DFT results

| Crystal | Symmetry | System | lab value | Functional | Remark | Result |
|---|---|---|---|---|---|---|
| barium triselenide (BaSe3) | P-42_1m | at 0.5 gigapascals | BaSe3 (P-421m) at ambient pressure: smallest direct gap 1.7 eV (powder, optical absorption edge) | HSE06 hybrid DFT | - | calculated smallest valence-to-conduction band gap at the same k-point 2.024 eV |
| Hg5Se3Te2 | Imm2 | - | - | r2SCAN meta-GGA | - | cell length a 4.491 Å; b-axis length 22.43 Å; c lattice constant 6.316 Å; density ρ 7.804 g/cm³; avg. NN distance rNN 2.702 Å |
| CrY2N | R-3m | ε_biax = +1.5% in the (0001) plane | - | GGA-PBEsol | - | mean atomic volume 19 Å3/atom |
| Nb2TaTiGe2 | P4mm | - | - | r2SCAN+rVV10 | - | mean atomic volume 17 Å3/atom |
| BeGaAlSe4 | I-4 | -0.8% biaxial strain in the (001) plane | - | r2SCAN meta-GGA | - | lowest zone-center optical phonon frequency (negative if imaginary) 97.37 cm⁻¹ |
| SnPtO | P3m1 | - | - | rVV10 | - | lowest zone-center optical phonon frequency (negative if imaginary) 104.3 cm⁻¹ |
| BiGeTe2 | R-3m | - | - | HSE06 hybrid DFT | - | incompressibility 53 GPa |
| La3GdY4Bi4 | C2/m | - | - | r2SCAN meta-GGA | - | E_f -0.8 eV per atom |
| Sn2BaTl2Te4 | C2/m | +3% uniaxial deformation along [010], cell otherwise fixed | - | GGA-PBEsol | without LO-TO splitting | top zone-centre optical mode 143 cm⁻¹ |
| InCuSr2O3Se | P4/nmm | lattice parameters set to Sr2CuInO3S values | - | GGA-PBEsol | without LO-TO splitting | top zone-centre optical mode 657 cm⁻¹ |
| TiNi2Pt2 | C2/m | - | - | optB88-vdW | - | density of states within about 0.4 eV of the Fermi energy 1.214 states/eV per atom |
| InCsBr3 | Imm2 | - | - | GGA-PBEsol | - | ⟨ε∞⟩ 3.086; polarization-averaged long-wavelength refractive index 1.757 |
| SnNbS2Se2 | P-6m2 | - | - | r2SCAN+D3(BJ) | - | cell length a 3.524 Å; c lattice constant 12.33 Å; density ρ 5.431 g/cm³; avg. NN distance rNN 2.606 Å; shortest Se–neighbor distance in the first coordination shell 2.688 Å; longest Se–X distance (X = first-shell neighbor) 2.688 Å |
| lead diselenide (PbSe2) | Pa-3 | +2.4% (111) biaxial strain, out-of-plane dimension fixed | - | HSE06 hybrid DFT | without LO-TO splitting | top zone-centre optical mode 277 cm⁻¹ |
| dicobalt nitride (Co2N) | Pnnm | under +1.8% shear between [010] and [100] | - | HSE06 hybrid DFT | - | calculated band gap Eg 0.0 eV |
| Mn2NiCo | P4/mmm | - | - | GGA-PBEsol | - | net magnetization 2.2 μB/atom |
| Mg4SSeTe2 | Amm2 | - | - | GGA-PBEsol | - | E_f -1.0 eV per atom |
| PbSn3Cl4I4 | P1 | - | - | DFT-LDA | - | calculated band gap Eg 1.9 eV |
| InPdAu2Sb | P3m1 | - | - | r2SCAN+SOC | - | E_f -0.1 eV per atom |
| GaW2Ta | P4/mmm | - | - | HSE06 hybrid DFT | - | elastic constant C13 163.6 GPa; elastic constant C33 460.8 GPa; elastic constant C44 112.1 GPa; VRH Poisson's ratio 0.300; polycrystalline longitudinal sound velocity 4.945 km s⁻¹; isotropic aggregate VS 2.642 km s⁻¹ |
| CaV2O6 | C2/m | - | - | GGA-PBEsol | doubtful | lowest zone-center optical phonon frequency (negative if imaginary) 85.30 cm⁻¹ |
| Sn2Ta | I4/mcm | - | - | GGA-PBEsol | - | electron-phonon resistivity at 300 K 26 micro-ohm cm |
| SnSi4C | Imm2 | at 8 gigapascals | - | r2SCAN+SOC | - | mean atomic volume 17 Å3/atom |
| AgCaTeCl | R-3m | - | - | rVV10 | - | mean atomic volume 27 Å3/atom |
| ZnMgS2 | R-3m | - | - | GGA-PBEsol | - | calculated smallest valence-to-conduction band gap at the same k-point 2.317 eV |
| Ga5IrLa | P4/mmm | lattice parameters set to LaCoGa5 values | - | HSE03 | without LO-TO splitting | top zone-centre optical mode 246 cm⁻¹ |
| Ru3WTaTi | P3m1 | - | - | r2SCAN meta-GGA | - | mean atomic volume 15 Å3/atom |
| RhIr5Si4 | C2/m | - | - | GGA-PBEsol | - | E_f -0.7 eV per atom |
| AlAg2Co3 | C2/m | - | - | rev-vdW-DF2 | - | net magnetization 0.7 μB/atom |
| CdAg2O4 | I4_1/a | - | - | SevenNet-0 (machine-learned potential) | without LO-TO splitting | top zone-centre optical mode 580 cm⁻¹ |
| Rb2LiAgThO4 | Cm | - | - | HSE06 hybrid DFT | - | maximum zone-centre vibrational frequency of the computational cell 616.1 cm⁻¹ |
| Ga3PAsN | Imm2 | - | - | MS-PBEl | - | E_f -0.2 eV per atom |